Simulation summary

monoclinic In4Y2O9 [Cm], ε_biax = +2% in the (001) plane
functional: r2SCAN
volume: 13.1 Å³ per atom

hexagonal PbSiTeO6 [P-6c2]
functional: r2SCAN
formation energy: -1.83 eV per atom

orthorhombic MnTiTa [Imma]
functional: SevenNet-l3i5 (machine-learned potential)
remark: without LO-TO splitting
highest zone-center phonon frequency: 339 cm⁻¹

trigonal Pd8Co2MnFe [P-31m]
functional: PBEsol
formation energy: 0.00 eV per atom

Ga5N4As [R3m]
functional: PBEsol
volume: 13.2 Å³ per atom

ZnSnGePAs [P1], -1% biaxial strain in the (001) plane
functional: r2SCAN
lattice constant a: 3.911 Å
lattice constant b: 4.762 Å
lattice constant c: 6.273 Å
density: 5.567 g/cm³
mean distance to the nearest neighbour: 2.447 Å
shortest distance from Sn to its first shell of neighbours: 2.578 Å

trigonal Mo3S4Te2 [P3m1]
functional: SCAN+rVV10
formation energy: -0.69 eV per atom

monoclinic YSO [C2/m], ordered, space group Cm, 54% unlike pairs
functional: SevenNet-0 (machine-learned potential)
energy relative to the Cm order with 82% unlike pairs: 281.2 meV/atom

trigonal Cd3Sn3SSe5 [P3m1]
functional: PET-OMat-S (machine-learned potential)
remark: without LO-TO splitting
highest zone-center phonon frequency: 187 cm⁻¹

orthorhombic MnBa2S3 [Pnma], at the lattice parameters of Ba2ZnS3
functional: r2SCAN+rVV10
net magnetic moment: 0.83 μB per atom

hexagonal AuZrMg [P-62m]
functional: PBEsol
lowest optical phonon at the zone centre (negative if imaginary): 75.69 cm⁻¹

monoclinic Hf2Cr2C3 [C2/m]
functional: PET-OMat-S (machine-learned potential)
formation energy: -0.61 eV per atom

triclinic C7H5Br2NO2 [P-1], under uniaxial strain of +2% in the [010] direction, other dimensions fixed
functional: LDA
computed band gap: 2.68 eV

NiRu7 [P-6m2], -0.5% biaxial strain in the (10-10) plane
functional: r2SCAN
volume: 13.2 Å³ per atom

orthorhombic Al3RuNi [Cmcm]
functional: PET-OMat-S (machine-learned potential)
highest zone-centre vibration of the computed cell: 381.4 cm⁻¹
energy relative to the Cmmm order: 14.22 meV/atom

orthorhombic ZnCo3Y4 [Pmm2], ε_biax = -1% in the (010) plane
functional: PBEsol+DMFT
largest lasting moment of a d shell in the paramagnet: 0.354 μB
largest instantaneous moment of a d shell: 1.456 μB
mass enhancement of the quasiparticles: 1.369

rhombohedral ordered Mg0.375Hg0.625S [R3m]
functional: r2SCAN
mean electron effective mass: 0.10 electron masses

trigonal NaKCsAs [P-3m1]
functional: LDA
volume: 33.0 Å³ per atom

Fe2CoNi [P4/mmm], -3% biaxial strain in the (110) plane
functional: LDA (VWN)
net magnetic moment: 1.87 μB per atom

hexagonal Fe6MgAs4 [P-6m2]
functional: PBEsol
volume: 12.8 Å³ per atom

A15 V3Si [Pm-3n]
functional: GW (G0W0@PBE)
computed band gap: 0.00 eV
experimental value: band gap 0 eV (a metal, no gap)

tetragonal Al5Ni3PtIr [P4mm], ε_biax = +1.2% in the (001) plane
functional: SevenNet-l3i5 (machine-learned potential)
energy relative to the unstrained cell: 0.810 meV/atom
mean in-plane stress, positive in tension: 0.807 GPa

monoclinic Nb3TiSSe7 [Pm]
functional: r2SCAN+D3(BJ)
volume: 22.0 Å³ per atom

monoclinic Cr2HfN [Cm]
functional: MS-B86bl
remark: doubtful: it includes the strain energy of another functional's geometry
energy relative to the Cmmm order: -1.862 meV/atom

Sr2GeTe4 [P21/m]
functional: r2SCAN
volume: 35.7 Å³ per atom

tetragonal Mo5V4Al [P4/mmm]
functional: PET-OMAD-S (machine-learned potential)
volume: 14.2 Å³ per atom

FeCoPtAu5 [Pmm2]
functional: AM05
density of states within about 0.2 eV of the Fermi level: 0.622 states/eV per atom
spin polarisation near the Fermi level: -54.18 %
largest spin moment on one atom: 2.967 μB

CaSnC2O6 [R-3]
functional: TM
volume: 13.1 Å³ per atom

6H-ZnS, ε_biax = +1% in the (10-10) plane
functional: PBEsol
volume: 19.4 Å³ per atom
experimental value: unstrained ZnS (10-layer polytype, P63mc): volume 19.76 Å³/atom (diffraction)

NaGaTe2 [R-3m]
functional: PET-OMat-S (machine-learned potential)
volume: 28.5 Å³ per atom

trigonal Cd5BeTe6 [P3m1], ε_biax = -1.2% in the (11-20) plane
functional: HSE06
computed smallest direct gap: 1.730 eV

Ta3Co4Ge2Si2 [Immm], on the lattice of Zr3Co4Ge2Si2
functional: r2SCAN
elastic Debye temperature: 408.3 K